We ran r2SCAN+D4 on sulfur(IV) chloride (R3m) and found that its net magnetization is 0.00 μB per atom.

We ran PBE linear response, Monte Carlo on antiperovskite Fe3PdN (transition: Curie) and found that its Curie point from linear-response theory is 693 K.

We ran DFT-r2SCAN on MnSnN2 (I-42d) and found that its net magnetization is 0.00 μB per atom.

When alumina trihydrate (R3c) is calculated with r2SCAN+D4, the theoretical electronic band gap is 6.32 eV.

When InAl4P5 (R3m) (gap: HSE06, wavelength: 589, thickness: 500) is calculated with r2SCAN with independent particles and HSE06's gap, the ε∞ (IPA) is 7.57.

When AgFe5O8 (R-3m) is calculated with r2SCAN+U, the V/N is 11.2 Å3/atom.

When Fe7Pt (Im-3m) is calculated with DFT-r2SCAN, the highest magnetic moment on any atom is 2.95 Bohr magnetons, the volume magnetization μ0M is 2.33 T, the absolute spin polarisation at the Fermi level is 24 % and the energy of the lowest non-ferromagnetic order relative to the ferromagnetic state is 202 meV per magnetic atom.

When GaAl2P3 (P-4m2) is calculated with r2SCANh, the theoretical Eg^dir is 2.32 eV, the calculated density is 2.94 g/cm³ and the formation energy ΔEcp relative to the most competing phases is 2 meV atom⁻¹.

We ran DFT-r2SCAN on KLi2Be3P3 (P63/mmc) and found that its formation enthalpy is -0.55 eV atom⁻¹.

When HgAu2O2 (P41212) is calculated with r2SCAN+rVV10, the formation enthalpy is -0.17 eV atom⁻¹.

When BaPbAu2Cl4F2 (Cmm2) is calculated with DFT-HSE06, the theoretical electronic band gap is 3.08 eV.

When Li2CrCl4 (C2/m) is calculated with r2SCAN+U, the V/N is 19.9 Å3/atom. As measured, Li2CrCl4 (C2/c) has a volume of 20.39 Å³/atom (diffraction).

When Ba3Hf2GeO9 (P-3m1) is calculated with r2SCANh, the theoretical electronic band gap is 5.50 eV.

We ran DFT-r2SCAN on Mn2Al2Si (P4/nmm) (remark: the magnetic order is undecided) and found that its highest magnetic moment on any atom is 2.56 Bohr magnetons, its volume magnetization μ0M is 0.84 T, its absolute spin polarisation at the Fermi level is 33 % and its energy of the lowest non-ferromagnetic order relative to the ferromagnetic state is 4 meV per magnetic atom.

We ran r2SCAN+rVV10 on PbBiAuO2 (Cmcm) and found that its modulus of rigidity (G) is 22 GPa and its Young modulus is 58 GPa.

We ran DFT-HSE06 on NaLuHf2O4F4 (I-42m) and found that its theoretical electronic band gap is 6.71 eV.